At the HSE06@PBE level, PbZnCd3SeTe4 in C222 shows a computed smallest direct gap of 1.245 eV.
At the PBEsol+D3(BJ) level, SnSrO2 in P4mm (remark: doubtful: it relaxed to a cell whose proportions differ from the given one's by over 8%) shows a computed smallest direct gap of 0.764 eV.
According to HSE06@PBE, Ga4AlP5 in Cm (+2% biaxial strain in the (001) plane, other dimensions held) has a computed smallest direct gap of 2.231 eV.
At the HSE06@PBE level, AlGaIn4N6 in Cm (-3.6% strain along [100], no Poisson relaxation) shows a computed smallest direct gap of 1.680 eV.
At the DFT-HSE06 level, ZrAl2BaO6 in P4/mmm shows a computed smallest direct gap of 3.476 eV.
At the DFT-HSE06 level, chalcopyrite GaCuSe2 shows a computed smallest direct gap of 1.148 eV. Experimentally, it has a band gap of 1.68 eV (chalcopyrite, 300 K).
According to GW (G₀W₀@PBEsol), SiC in P-6m2 (-2% uniaxial strain along [1-100]) has a computed smallest direct gap of 2.734 eV. Experimentally, unstrained SiC (3C, F-43m) has a smallest direct gap of 6.0 eV (298 K).
At the GLLB-SC level, Li2GeTeO6 in R3 (-1% biaxial strain in the (11-20) plane) shows a computed smallest direct gap of 3.689 eV. Experiment gives unstrained Li2GeTeO6 (R3) a band gap of 4.65 eV (powder, diffuse reflectance).